1. ZnLaCaSbO6 in Cm: DFT-HSE06 average volume per atom 12.5 Å^3/atom
2. AlGa2P3 in P3m1: GFN1-xTB (tight binding) average volume per atom 22.1 Å^3/atom
3. Cs4HFBr2 in P2/m: DFT (LDA) average volume per atom 34.2 Å^3/atom
4. kesterite SnZnCu2S4, (001) plane strained biaxially by +2.4%: DFT-PBEsol average volume per atom 19.7 Å^3/atom [experiment: unstrained SnZnCu2S4 (I-4): volume = 20.02 Å³/atom (293 K, diffraction)]
5. Cd2BaSb2 in Fmmm: MACE-MPA-0 (machine-learned potential) average volume per atom 32.4 Å^3/atom
6. AgNiP in F-43m: DFT-r2SCAN average volume per atom 15.0 Å^3/atom
7. Pd2LaSrAs2 in C2/m: DFT-PBEsol average volume per atom 22.4 Å^3/atom
8. Li3TlKI5 in Cm: DFT-PBEsol average volume per atom 32.9 Å^3/atom
9. B4NAs3 in Amm2: GFN1-xTB (tight binding) average volume per atom 11.3 Å^3/atom
10. Al5N2P3 in Imm2: DFT-PBEsol average volume per atom 15.7 Å^3/atom
11. Co8RhNi in P4/m: HSE03 average volume per atom 11.8 Å^3/atom
12. MoTi2Zn in P4/mmm: DFT-PBEsol average volume per atom 15.3 Å^3/atom